C₄Cl₃CoO₄Ge (space group R3, rhombohedral), 1 GPa | DD-RSH-CAM | calculated direct band gap 7.141 eV
Hg₃Cd₅S₇Se (space group P3m1, trigonal) | hybrid DFT (HSE06) | calculated direct band gap 1.167 eV | hole conductivity effective mass (directional harmonic mean) 0.317 m₀
COS (space group R3m, rhombohedral), +2% equibiaxial strain in (10-10) | r2SCAN+D3(BJ) | calculated direct band gap 5.256 eV
Cu6V2S4TeSe3 (space group Cm), +1% biaxial strain in the (001) plane | GLLB-SC | calculated direct band gap 1.374 eV
C₂₀H₂₈O₄ (space group P-1, triclinic) | DD-PBE0 | calculated direct band gap 5.785 eV
SnSe₂ (space group R-3m, rhombohedral) | vdW-DF-cx (remark: doubtful: the gap is so narrow that the bands may be crossed or inverted) | calculated direct band gap 0.361 eV [lab value: SnSe2 (CdI2 type, P-3m1): smallest direct gap = 1.62 eV (single crystal, 300 K, forbidden direct transitions, optical absorption edge)]
SrGeF₆ (space group Fm-3m, cubic) | DD-RSH-CAM | calculated direct band gap 14.21 eV
InAlN₂ (space group P3m1, trigonal) | AK13 | calculated direct band gap 1.804 eV [lab value: Al0.5In0.5N (alloy, wurtzite, P63mc): optical gap = 2.56 eV (film, sputtered on sapphire, degenerate n-type 10^20-10^21 cm-3, Burstein-Moss shifted)]
NaAg₃HfTe₄ (space group P-43m, cubic), +2.4% strain along the [001] axis, no transverse cell relaxation | hybrid DFT (HSE06) | calculated direct band gap 2.958 eV | hole conductivity effective mass (directional harmonic mean) 0.533 m₀ | strain energy per atom 3.059 meV atom⁻¹ | uniaxial stress (tension positive) 0.915 GPa
C₅H₆N₂O₄ (space group P-1, triclinic), 6 GPa | HSE06+D3(BJ) | calculated direct band gap 4.444 eV
Ba2TiSnS6 (space group P4mm) | DFT (r2SCAN) (remark: doubtful: the gap is so narrow that the bands may be crossed or inverted) | calculated direct band gap 0.237 eV
InGaZnO4 (space group R3m), +3% biaxial strain in the (11-20) plane, other dimensions held | r2SCAN+D4 | calculated direct band gap 1.420 eV [lab value: unstrained InGaZnO4 (R-3m): band gap = 3.27 eV (powder, optical gap)]